{"formula": "HfAl2PbO6", "sg": "#164", "xc": "WC", "remark": "doubtful: it includes the strain energy of another functional's geometry", "formation energy per atom [eV atom⁻¹]": -2.6}
{"formula": "Al3AsSb2", "sg": "#156", "xc": "DFT (r2SCAN)", "electron effective mass [m_0]": 0.14}
{"formula": "Al5YN6", "sg": "#156", "case": "+4.5% biaxial strain in the (11-20) plane, other dimensions held", "xc": "DFT (PBE)", "directional harmonic mean hole mass ⟨1/mh*⟩⁻¹ [m_0]": 1.091, "strain energy per atom [meV atom⁻¹]": 55.25, "average in-plane normal stress (+ tensile, − compressive) [GPa]": 15.43}
{"formula": "WO3", "sg": "P4/nmm", "expt.": "WO3 (phase not stated): band gap = 2.6 eV (direct)", "xc": "HSE06@PBE", "calculated energy gap [eV]": 2.2}
{"formula": "wurtzite magnesia", "case": "+1% biaxial strain in the (10-10) plane", "expt.": "unstrained MgO (rocksalt, Fm-3m): highest zone-centre phonon = 396.5 cm⁻¹ (single crystal, 295 K, infrared reflectance)", "xc": "rigid-ion Morse (force field)", "remark": "without LO-TO splitting", "highest-frequency Γ mode without LO–TO splitting [cm-1]": 609}
{"formula": "BaSrTi2O6", "sg": "Amm2", "case": "+1% biaxial strain in the (001) plane", "expt.": "Ba0.5Sr0.5TiO3 (alloy, Pm-3m): optical gap = 3.96 eV (film)", "xc": "DFT (PBEsol)", "calculated energy gap [eV]": 2.0}
{"formula": "L21 FeCo2Ge", "expt.": "a = 5.743 Å (powder X-ray diffraction)", "xc": "DFT (PBEsol)", "crystal density [g/cm^3]": 8.998, "mean nearest-neighbour distance [Å]": 2.453, "unit-cell edge length a [Å]": 5.666, "average distance from the Fe site to its 8 nearest neighbors [Å]": 2.453}
{"formula": "MnP-type platinum monogermanide", "sg": "#62", "case": "-3.6% biaxial strain in the (001) plane, other dimensions held", "xc": "DFT-LDA", "electronic density of states near the Fermi level (within about 0.2 eV) [states/eV per atom]": 0.225}
{"formula": "Cu2BaO2", "sg": "#141", "expt.": "volume = 16.48 Å³/atom (diffraction)", "xc": "SevenNet-l3i5 (machine-learned potential)", "V/N [Å³/atom]": 17}
{"formula": "InScN2", "sg": "#166", "case": "at 6 GPa", "xc": "DFT (PBEsol)", "remark": "without LO-TO splitting", "highest-frequency Γ mode without LO–TO splitting [cm-1]": 603}
{"formula": "MoWS2Se2", "sg": "#187", "case": "-3.6% biaxial strain in the (0001) plane", "xc": "GFN1-xTB (tight binding)", "remark": "doubtful: it relaxed to a cell whose proportions differ from the given one's by over 8%", "V/N [Å³/atom]": 17}
{"formula": "NbTaAl2Ca4O12", "sg": "#139", "xc": "DFT (PBEsol)", "remark": "doubtful", "directional harmonic mean hole mass ⟨1/mh*⟩⁻¹ [m_0]": 1.313}
{"formula": "lithium metaarsenate", "sg": "#167", "case": "+1.5% biaxial strain in the (0001) plane, other dimensions held", "xc": "GLLB-SC", "remark": "doubtful", "directional harmonic mean hole mass ⟨1/mh*⟩⁻¹ [m_0]": 1.933}
{"formula": "AuSbTe2", "sg": "#156", "xc": "SevenNet-0 (machine-learned potential)", "Hill shear modulus [GPa]": 1.93, "E_VRH [GPa]": 5.70, "elastic stiffness coefficient c11 [GPa]": 44.14, "elastic stiffness coefficient c12 [GPa]": 37.62, "elastic stiffness coefficient c13 [GPa]": 30.72, "elastic stiffness coefficient c33 [GPa]": 42.28}
{"formula": "titania", "sg": "#137", "expt.": "TiO2 (anatase, I41/amd): band gap = 3.23 eV", "xc": "PBE+U", "calculated energy gap [eV]": 2.8}
{"formula": "Pb2Sn2S3Te", "case": "2D slab", "xc": "HSE06@PBE", "calculated smallest direct gap [eV]": 0.479}
{"formula": "In2CuSn", "sg": "P4/mmm", "xc": "DFT (PBEsol)", "remark": "doubtful: it includes the strain energy of another functional's geometry", "formation energy per atom [eV atom⁻¹]": 0.1}
{"formula": "trichromium silicide", "sg": "#225", "case": "+3% biaxial strain in the (110) plane, other dimensions held", "xc": "MS2", "remark": "doubtful", "net magnetization [μB per atom]": 0.5}
{"formula": "Bi7Pt4Sb", "sg": "#146", "xc": "PET-MAD-S 1.6 (machine-learned potential)", "Hill shear modulus [GPa]": 35.30, "E_VRH [GPa]": 93.84, "elastic stiffness coefficient c11 [GPa]": 136.4, "elastic stiffness coefficient c12 [GPa]": 67.88, "elastic stiffness coefficient c13 [GPa]": 69.36, "elastic stiffness coefficient c33 [GPa]": 137.8}
{"formula": "BiSb3S3Te3", "sg": "#160", "xc": "r²SCAN+D4", "electron effective mass [m_0]": 0.19}
{"formula": "copper iron tin sulfide", "sg": "#42", "case": "+3% biaxial strain in the (001) plane", "expt.": "unstrained Cu2FeSnS4 (P-42m): volume = 19.84 Å³/atom (diffraction)", "xc": "DFT (PBE)", "V/N [Å³/atom]": 20}
{"formula": "Hg3Mg2S4Se", "sg": "#160", "xc": "PBE0", "calculated smallest direct gap [eV]": 1.858}
{"formula": "CoLuF6", "sg": "#132", "xc": "DFT (r2SCAN)", "net magnetization [μB per atom]": 0.5}
{"formula": "WMo7", "sg": "P2/m", "xc": "MACE-MPA-0 (machine-learned potential)", "V/N [Å³/atom]": 16}